Simulation summary

orthorhombic TiV3O8 in Immm by PBEsol -> mean atomic volume 9.8 Å^3/atom
InGa4P2Sb3 in R3m by MACE-MPA-0 (machine-learned potential) -> lowest q = 0 optical phonon frequency ν_opt (minus sign if imaginary) 32.85 cm⁻¹
tetragonal TlCdF2Br in P4mm, ultrathin sheet, 1L by LDA (remark: doubtful: it includes the strain energy of another functional's geometry) -> formation energy per atom -1.52 eV/atom
rhombohedral GaAl2B2As5 in R3m, (11-20) face, 3.8 Å thick layer by HSE06 -> calculated lowest direct bandgap 1.860 eV
KGdTe4 in P4/nbm by HSE12s -> net magnetization 1.17 Bohr magnetons per atom
tetragonal LaAuAgGe2 in I-4m2 by PBEsol+D3(BJ) -> density of states within about 0.2 eV of the Fermi energy 0.277 states/eV per atom
TaNb3N4O4 in C2 by OFR2 -> mean atomic volume 13.1 Å^3/atom
MgCu2 in P63/mmc, neutral Cu vacancy (site 1 of 2), 36-atom cell, Cu-rich by r2SCAN -> ΔE_f 1.02 eV
orthorhombic AgCu2PS4 in Pmn21, point defect Pt(Cu), 1 of 8 replaced by r2SCAN -> a-axis lattice constant 7.725 angstrom, b 6.219 angstrom, unit-cell edge length c 6.220 angstrom, relative change in volume per atom 1.107 %
hexagonal ScGaAlN3 in P63mc, point defect C(N) (next to 3 Al and 1 Sc), 1 of 18 replaced by PBEsol -> calculated maximum bandgap in the neighbourhood of the Fermi energy 1.864 eV, calculated electronic gap between occupied and empty levels 0.667 eV
trigonal SrMn2Sb2 in P-3m1, point defect Sn(Sb), 1 of 12 replaced by r2SCAN -> a-axis lattice constant 4.565 angstrom, unit-cell edge length c 7.811 angstrom, mean dopant-site bond length (CN = 4) 2.753 angstrom, relative change in volume per atom -0.247 %
Au2GeBi2 in P-1, (100) surface, 7.9 Å film by HSE12s (remark: doubtful: it includes the strain energy of another functional's geometry) -> surface energy σ 0.29 J/m²
orthorhombic SrCa5Zn6 in Cmmm, (100) face, 7.8 Å thick layer by r2SCAN+SOC (remark: doubtful: it includes the strain energy of another functional's geometry) -> surface energy σ 0.74 J/m²
Zr4FeCu3 in P4/mmm by r2SCAN (remark: doubtful) -> formation energy per atom -0.11 eV/atom
Mg3HfPd4 in P4/mmm, neutral Hf vacancy, 32-atom cell by PBEsol -> density of states within about 0.4 eV of the Fermi energy 0.448 states/eV per atom
γ-TeO2, point defect P(O) (next to 1 Te), x_P = 6.25% by DD-RSH-CAM (remark: doubtful) -> calculated maximum bandgap in the neighbourhood of the Fermi energy 2.360 eV [expt.: undoped TeO2 (P43212): band gap = 3.69 eV (powder, 295 K, diffuse reflectance)]
PuAl3 in Pm-3m, neutral Pu vacancy, 32-atom cell, Pu-rich by PET-OMat-S (machine-learned potential) -> ΔE_f 2.48 eV
monoclinic wolframite-type CuWO4 in P2/c, (010) face, 11.0 Å thick layer by HSE06 (remark: not the ground state; doubtful: two programs disagree under PBEsol) -> net magnetization 0.17 Bohr magnetons per atom
tetragonal Li2VGeO5 in P4/nmm, point defect Mg(Li), x_Mg = 25% by AM05+U -> total spin moment m_s of the cell 3 Bohr magnetons, largest atomic spin magnetic moment 1.521 Bohr magnetons
hexagonal FrYPo2 in P63/mmc by PBEsol -> B_0 26 GPa
orthorhombic In8GaBi2 in Immm, (001) face, 8.1 Å thick layer by r2SCAN+SOC -> work function 4.14 eV
rhombohedral Mn2Cr3AlS8 in R-3m, point defect S(i)^0, 28 atoms/cell by r2SCAN -> largest atomic shift in the host crystal 1.201 angstrom
hexagonal Cu3P in P63cm, point defect Si(P), 1 of 6 replaced by PBEsol -> a-axis lattice constant 6.848 angstrom, unit-cell edge length c 7.110 angstrom, mean dopant-site bond length (CN = 8) 2.390 angstrom, relative change in volume per atom 0.020 %
cubic MgLaCuGa in F-43m, point defect La(Mg)^0, 32-atom supercell, referenced to the pure elements by r2SCAN+SOC (remark: doubtful) -> ΔE_f 0.68 eV
trigonal PdNi3GeSi in P3m1, (11-20) face, 5.9 Å thick layer by HSEsol -> density of states within about 0.2 eV of the Fermi energy 0.460 states/eV per atom
rhombohedral CsInBr3 in R-3, (10-10) face, 7.0 Å thick layer by GAM -> valence band maximum below the vacuum level 4.79 eV
LaYP2 in P4/mmm, neutral La vacancy, 32-atom cell by r2SCAN+SOC -> density of states within about 0.4 eV of the Fermi energy 0.349 states/eV per atom
Cd4HgS3Se2 in Imm2 by HSEsol -> calculated band gap 1.25 eV
U2CuAuSn2 in P-6m2, Ga substituting for Sn (next to 2 Au, 3 Cu and 6 U), 25% Ga by PBEsol -> a-axis lattice constant 4.841 angstrom, unit-cell edge length c 5.802 angstrom, mean dopant-site bond length (CN = 11) 2.947 angstrom, relative change in volume per atom -2.626 %
tetragonal MgMnCu2S4 in I-42m by PET-OMat-S (machine-learned potential) -> mean atomic volume 19.3 Å^3/atom
tetragonal Fe4Rh5Zn in P4/mmm, (110) face, 6.3 Å thick layer by r2SCAN -> surface energy σ 2.17 J/m²
Mn5Ge in Cmmm, (100) surface, 3.7 Å film by optB86b-vdW+SOC (remark: doubtful) -> density of states within about 0.2 eV of the Fermi energy 1.093 states/eV per atom, largest atomic spin magnetic moment 2.822 Bohr magnetons, maximum absolute site-resolved orbital moment m_orb 0.017 Bohr magnetons